{"formula": "Na4Au2Se", "sg": "No. 139", "xc": "r2SCAN+rVV10", "cell volume per atom [A^3/atom]": 23}
{"formula": "GdBiV5O14(AsO4)", "sg": "No. 5", "xc": "r²SCAN", "cell volume per atom [A^3/atom]": 15}
{"formula": "Ni8Ir", "sg": "I4/mmm", "xc": "r²SCAN", "cell volume per atom [A^3/atom]": 11}
{"formula": "BaHf2SnS6", "sg": "No. 11", "xc": "r2SCAN+rVV10", "cell volume per atom [A^3/atom]": 24}
{"formula": "Cu15Cd8InSi8Te8S24", "sg": "No. 1", "xc": "r2SCANh", "cell volume per atom [A^3/atom]": 21}
{"formula": "Na2Ba3Ca5B6N12", "sg": "No. 2", "xc": "r²SCAN", "cell volume per atom [A^3/atom]": 15}
{"formula": "Cu2HgSiSe2S2", "sg": "No. 5", "xc": "r2SCAN+rVV10", "cell volume per atom [A^3/atom]": 20}
{"formula": "SrCo2O4", "sg": "No. 11", "xc": "r2SCAN+U", "cell volume per atom [A^3/atom]": 11}
{"formula": "Cs6YSb3", "sg": "P21/m", "xc": "r2SCAN+rVV10", "cell volume per atom [A^3/atom]": 48}
{"formula": "Na2NbI6", "sg": "No. 148", "xc": "r2SCAN+rVV10", "cell volume per atom [A^3/atom]": 37}
{"formula": "IrPd4Cu9Ga2", "sg": "No. 65", "xc": "r²SCAN", "cell volume per atom [A^3/atom]": 13}
{"formula": "NaSr2BiTe", "sg": "P4/nmm", "xc": "r2SCAN+rVV10", "cell volume per atom [A^3/atom]": 35}
{"formula": "Yb3Ga2Si3O12", "sg": "No. 230", "xc": "r²SCAN", "cell volume per atom [A^3/atom]": 11}
{"formula": "PtAuHg2", "sg": "No. 139", "xc": "r²SCAN", "cell volume per atom [A^3/atom]": 18}
{"formula": "AlZrTe", "sg": "No. 129", "xc": "r²SCAN", "cell volume per atom [A^3/atom]": 22}
{"formula": "Zr4N2H", "sg": "No. 12", "xc": "r²SCAN", "cell volume per atom [A^3/atom]": 14}
{"formula": "ZnInGaO4", "sg": "No. 10", "xc": "r²SCAN", "cell volume per atom [A^3/atom]": 12}
{"formula": "Lu20Pa3HfZrAl15C32", "sg": "Cm", "xc": "r²SCAN", "cell volume per atom [A^3/atom]": 14}
{"formula": "AlO(OH)", "sg": "No. 186", "xc": "r2SCAN+rVV10", "cell volume per atom [A^3/atom]": 8, "observed": "AlO(OH) (Pnma): volume 7.38 Å³/atom (diffraction)"}
{"formula": "PtTl2", "sg": "P63/mmc", "xc": "r²SCAN", "cell volume per atom [A^3/atom]": 26, "observed": "PtTl2 (I4/mcm): volume 21.58 Å³/atom (diffraction)"}
{"formula": "Sr16CuCr7W8O48", "sg": "No. 2", "xc": "r2SCAN+U", "cell volume per atom [A^3/atom]": 12}
{"formula": "Ta48Ge15Sb", "sg": "No. 1", "xc": "r²SCAN", "cell volume per atom [A^3/atom]": 17}
{"formula": "Y3MgNi2Bi4", "sg": "No. 160", "xc": "HSE06+D3", "cell volume per atom [A^3/atom]": 24}
{"formula": "Ra2Ba2CuAsS3", "sg": "No. 194", "xc": "r²SCAN", "cell volume per atom [A^3/atom]": 32}